Calculated properties

- GaSe, sheet: PET-MAD-S 1.6+D3(BJ) (machine-learned potential) lowest q = 0 optical phonon frequency ν_opt (minus sign if imaginary) 53.17 1/cm
- GeSi2N4 in Cc, +1% uniaxial strain along [010], other dimensions held: GGA-PBE (remark: doubtful) direction-averaged hole mass mh (harmonic mean) 1.354 m_e
- ordered W₀.₅Mo₀.₅Se₂ in P3̄m1: GFN1-xTB (tight binding) (remark: doubtful: it relaxed to a cell whose proportions differ from the given one's by over 8%) theoretical Eg (direct) 1.228 eV; vs experiment: W0.5Mo0.5Se2 (alloy, P63/mmc): smallest direct gap 1.56 eV (optical absorption at room temperature)
- Sr₂ZrSnO₆ in P4mm: BLYP mean atomic volume 14.9 Å³ per atom
- Li₂MgSnGe₂ in R3m: GGA-PBE mean atomic volume 21.5 Å³ per atom
- antiperovskite Ti₃AlC, pressurized to 6 GPa: GGA-PBE electronic DOS in a window of about ±0.2 eV centered on the Fermi energy 0.551 states/eV per atom
- CuAu-type In₀.₅Ga₀.₅As: GGA-PBE crystallographic density Dx 5.213 g/cc, mean distance to the closest neighbouring atom 2.554 Å, lattice parameter a 4.213 Å, lattice parameter c 6.000 Å, In-site bond length averaged over the 4 nearest neighbours 2.655 Å
- ordered Hg₀.₅Zn₀.₅S in P6₃mc: r²SCAN lattice parameter a 3.974 Å, lattice parameter c 26.50 Å, crystallographic density Dx 6.050 g/cc, mean distance to the closest neighbouring atom 2.388 Å, minimum distance from S to its nearest neighbors 2.312 Å, longest S–neighbour distance in the first coordination sphere 2.540 Å
- WNb₃ in R3̄m: WC theoretical band gap 0.00 eV
- ordered In₀.₅Al₀.₅N in R3m: GGA-PBEsol theoretical Eg (direct) 0.890 eV; vs experiment: In0.5Al0.5N (alloy, wurtzite, P63mc): optical gap 2.56 eV (film, sputtered on sapphire, degenerate n-type 10^20-10^21 cm-3, Burstein-Moss shifted)
- ordered CdS₀.₇₅Se₀.₂₅ in R3m, under biaxial strain of +1% in the (0001) plane: PBE+D3(BJ) average electron effective mass 0.09 m_e
- wurtzite AlSb, under biaxial strain of -1.5% in the (101̄0) plane: GGA-PBE theoretical Eg (direct) 0.861 eV; vs experiment: unstrained AlSb (zincblende, F-43m): smallest direct gap 2.2 eV (300 K)
- InAlAsSb in Pmm2: PBE+D3(BJ) bulk modulus B0 54 GPa
- Ta5TiC3N3 in Imm2: AM05 (remark: doubtful: it includes the strain energy of another functional's geometry) heat of formation -0.73 eV per atom
- Cu2InGaO4 in P-3m1, at 3 GPa: GGA-PBEsol lowest q = 0 optical phonon frequency ν_opt (minus sign if imaginary) 36.00 1/cm
- Ti₃Pt₂CuAl₆ in Imm2: EAM (force field) bulk modulus B0 120 GPa
- ScIn3O6 in R3: LAK (remark: doubtful: it includes the strain energy of another functional's geometry) heat of formation -2.45 eV per atom
- RuIr3O8 in C2/m, +3% shear strain between [001] and [100]: r²SCAN electronic DOS in a window of about ±0.4 eV centered on the Fermi energy 0.458 states/eV per atom, strain energy 6.667 meV per atom, shearing stress 6.754 GPa
- Zn4Se3Te in Cm: GGA-PBEsol average electron effective mass 0.09 m_e
- H4CoO2BrCl in Cm, spins alternating (001) planes: HSE net magnetic moment μ 0.00 Bohr magnetons per atom
- VWO₅ in I4mm: PET-OMAD-S (machine-learned potential) lowest q = 0 optical phonon frequency ν_opt (minus sign if imaginary) -186.3 1/cm
- BaSrTiRuO₆ in P4mm, under biaxial strain of -2.25% in the (110) plane: LAK (remark: doubtful) electron spin polarization in an energy window around EF -91.69 %, largest atomic spin magnetic moment 1.401 μ_B
- Al₂S₃ in Cc, under biaxial strain of -4.5% in the (001) plane: GGA-PBEsol average electron effective mass 0.45 m_e
- ordered Si₀.₅Sn₀.₅ in Pmma: HSE theoretical Eg (direct) 0.202 eV
- Ba₂MnZn₂F₁₀ in C2/m: PBE+U largest atomic spin magnetic moment 4.670 μ_B
- CoNiSn2 in P4/mmm: GGA-PBE mean atomic volume 16.0 Å³ per atom
- Cu₂CoSnSe₄ in C2, under biaxial strain of +3% in the (001) plane: HSE largest atomic spin magnetic moment 2.515 μ_B
- VNbCSi in R3m: r²SCAN heat of formation -0.43 eV per atom
- CuGaS2 in R3m: GGA-PBE crystallographic density Dx 4.163 g/cc, mean distance to the closest neighbouring atom 2.288 Å, lattice parameter a 3.834 Å, lattice parameter c 18.55 Å; vs experiment: CuGaS2 (gallite, I-42d): density 4.2 g/cm³
- ilmenite-type ZnSnO₃ in R3̄: r²SCAN mean atomic volume 11.4 Å³ per atom
- CrMoCN in R3m: GGA-PBE electronic DOS in a window of about ±0.2 eV centered on the Fermi energy 0.399 states/eV per atom, mean Fermi velocity ⟨vF⟩ 3.442 10⁵ m/s, electron spin polarization in an energy window around EF -13.91 %, largest atomic spin magnetic moment 1.581 μ_B
- TaVN₂ in P6̄, [11̄00] axis strained uniaxially by -0.75%: SevenNet-0 (machine-learned potential) strain energy 0.086 meV per atom, uniaxial normal stress (compression negative) -0.448 GPa